TaNb$_2$C$_3$ (Immm), uniaxially strained by -1.5% along [001] by rev-vdW-DF2 -> density of states N(E) averaged over approximately E$_F$ ± 0.2 eV 0.333 states/eV per atom, E$_{strained}$ − E$_{unstrained}$ 3.832 meV atom⁻¹, uniaxial stress (tension positive) -7.531 GPa
Sn$_2$Si$_5$Ge$_7$ (Imm2), Imm2-ordered, unlike-pair fraction 29% by GFN1-xTB (tight binding) -> lowest zone-center optical phonon frequency (negative if imaginary) 20.93 cm⁻¹
NiPt (R$\bar{3}$m), +1.5% shear deformation between [0001] and [11$\bar{2}$0] by PBE -> density of states N(E) averaged over approximately E$_F$ ± 0.2 eV 1.464 states/eV per atom, mean carrier speed at the Fermi energy 3.271 10⁵ m/s, spin polarisation in the vicinity of the Fermi level -66.62 %, maximum local spin moment 0.822 Bohr magnetons, E$_{strained}$ − E$_{unstrained}$ 0.774 meV atom⁻¹, stress in shear 1.260 GPa [measured: unstrained Ni0.5Pt0.5 (alloy, Fm-3m): ordered moment = 0.28 μB (for Ni, magnetic diffuse neutron scattering)]
AuScCl$_4$ (C2/m) by PBEsol (remark: doubtful: it includes the strain energy of another functional's geometry) -> E$_{form}$ -1.4 eV/atom
MgGeO$_2$ (P4mm), at 1.5 GPa by PBE -> calculated band-gap energy 1.4 eV
Mg$_2$FeClBr$_5$ (P3m1) by rVV10 -> lattice constant a 3.797 Å, c 18.38 Å, density ρ 3.904 g cm⁻³, mean NN distance 2.645 Å
α-caesium chloride, (111)-plane biaxial strain: -1% by SevenNet-0 (machine-learned potential) -> E$_{strained}$ − E$_{unstrained}$ 0.367 meV atom⁻¹, average in-plane stress (tensile positive) -0.156 GPa
Rb$_3$PtMnO$_4$ (Cmcm) by r2SCAN -> magnetization M 0.0 μB per atom
wurtzite germanium carbide by PBE -> density ρ 5.761 g cm⁻³, mean NN distance 1.991 Å, lattice constant a 3.247 Å, c 5.343 Å, shortest interatomic distance involving Ge 1.991 Å
MnSe (manganese monoselenide) (I$\bar{4}$m2) by PBEsol -> maximum local spin moment 3.773 Bohr magnetons
SiGe (P3m1) by MS2 -> calculated lowest direct bandgap 1.200 eV
In$_2$GeSiO$_7$ (Cm), (010)-plane biaxial strain: +1% by HSE06@PBE -> calculated band-gap energy 4.2 eV
CdZnSSe (Pmm2), +2.25% biaxial strain in the (100) plane by r2SCAN -> volume per atom 25 Å³ per atom
vacancy-ordered double perovskite cesium hexachlorotellurate(IV) (Fm$\bar{3}$m), (001)-plane biaxial strain: +1% by PBEsol (remark: without LO-TO splitting) -> highest phonon wavenumber at q = 0 (without LO–TO splitting) 278 cm⁻¹ [measured: unstrained Cs2TeCl6 (Fm-3m): highest zone-centre phonon = 289 cm⁻¹ (single crystal, Raman)]
MnIn$_2$TiO$_6$ (P$\bar{6}$m2), uniaxially strained by -3% along [11$\bar{2}$0] by LDA -> maximum local spin moment 3.130 Bohr magnetons, E$_{strained}$ − E$_{unstrained}$ 6.698 meV atom⁻¹, uniaxial stress (tension positive) -5.799 GPa
Cs$_3$BiSbBr$_9$ (P3m1) by HSE06@PBE -> calculated band-gap energy 2.8 eV